Computed values

compound	space group	system	measured	method	remark	result
MnV2O5	Cmcm	-	-	r2SCANh	-	theoretical least direct gap 2.83 eV; density 3.78 g/cm³; energy above competing phases 3 meV/atom
Al2GeO5	Pnnm	-	-	HSE	-	theoretical least direct gap 5.70 eV
LiGaSi2O6 clinopyroxene	C2/c	(110) surface	-	r²SCAN	-	semilocal electron affinity 3.12 eV; semilocal ionisation energy 8.46 eV
pseudowollastonite-type SrSiO3	-	-	formation enthalpy -1633.9 kJ/mol, or -3.3868 eV/atom (298 K)	r²SCAN	-	formation energy -3.27 eV/atom
Ca3Hf2O7	Cmc21	-	-	r²SCAN	-	shear modulus 79 GPa; Young's modulus 201 GPa
BaIrZn3	Imma	-	-	r2SCAN+rVV10	-	density 7.89 g/cm³; energy above competing phases -76 meV/atom; cohesive energy 3.35 eV/atom; states at Fermi level 0.36 per eV per atom
Mg2Pt3In	Cmmm	(100) surface	-	r²SCAN	-	surface energy 1.45 J/m2
Na3SrMnN3	P-31m	-	-	r²SCAN	-	volume 18.3 Å³/atom
Zr6Rh7Ga16	Fm-3m	-	-	r²SCAN	−1.85 eV on another face	adsorption energy of OH by r2SCAN -3.038 eV
Cd4OF6	P42/nmc	-	volume 13.82 Å³/atom (293 K, diffraction)	r²SCAN	-	volume 13.9 Å³/atom
Ni7MnTa16O48	C2/m	(001) surface	-	r2SCAN+U	-	surface energy 1.30 J/m2
cubic BaZrO3	-	(411) surface	-	r²SCAN	-	surface energy 1.29 J/m2
PrCuSn2	Cmcm	-	-	r²SCAN	-	volume 23.9 Å³/atom
Pr2NdSi2	P4/mbm	-	-	r²SCAN	-	density 5.94 g/cm³; energy above competing phases -3 meV/atom; states at Fermi level 0.67 per eV per atom
CaPdF4	I4/mcm	-	-	r2SCAN+rVV10	-	volume 13.2 Å³/atom
Zr5O2N	C2/c	-	-	DFT-LDA	-	net magnetic moment 0.00 μB/atom
TiNb2B4	Immm	-	-	r²SCAN	-	volume 10.2 Å³/atom
Mg2Ga2SeS4	P-3m1	(0001) surface	-	r2SCAN+rVV10	-	ionization energy 5.08 eV
Ag2Ga2TeS3	C2	-	-	r2SCANh	-	net magnetic moment 0.00 μB/atom
Sr3Bi2Se6	R-3m	-	-	HSE	-	theoretical band gap 1.39 eV
ScV3O9	C2/c	-	-	r²SCAN	-	volume 16.4 Å³/atom
KTc3As2	C2/m	-	-	r²SCAN	-	density 6.69 g/cm³; energy above competing phases -6 meV/atom; cohesive energy 4.57 eV/atom; states at Fermi level 0.45 per eV per atom
Ti5Cu3	P4/mmm	-	-	r²SCAN	-	volume 15.0 Å³/atom
Sr2Ag2Al	Immm	(100) surface	-	r²SCAN	-	adsorption energy of whole NH3 in r2SCAN -0.71 eV
Ba3MoO6	R-3	against: CdTe	-	G0W0@r2SCAN	-	theoretical band gap by G0W0 4.15 eV
Zr5AsS4	Immm	-	-	r²SCAN	-	volume 18.4 Å³/atom
YNi9Zn2	P4/mbm	-	-	r²SCAN	-	density 8.33 g/cm³; energy above competing phases 19 meV/atom; cohesive energy 4.29 eV/atom; states at Fermi level 0.85 per eV per atom
Mg3ZnTe4	I-42m	(110) surface	-	r2SCAN+rVV10	-	semilocal ionisation energy 5.95 eV; semilocal electron affinity 3.29 eV
NaTiSi2O6	C2/c	(110) surface	-	r²SCAN	on (110), C next to Ti, H to O	barrier to splitting adsorbed CH4 in r2SCAN 1.52 eV; barrier to splitting gaseous CH4 in r2SCAN 1.368 eV; energy of CH4's fragments side by side in r2SCAN 1.24 eV; transition-state energy for splitting CH4 in r2SCAN 1.37 eV
SrFe31	Fm-3m	-	-	r²SCAN	-	formation energy 0.15 eV/atom
C14 Ti2Ni3Si	-	-	-	GGA-PBEsol	-	density 6.80 g/cm³; energy above competing phases 25 meV/atom; states at Fermi level 0.97 per eV per atom
TaAu5	C2/m	-	-	r²SCAN	-	volume 17.6 Å³/atom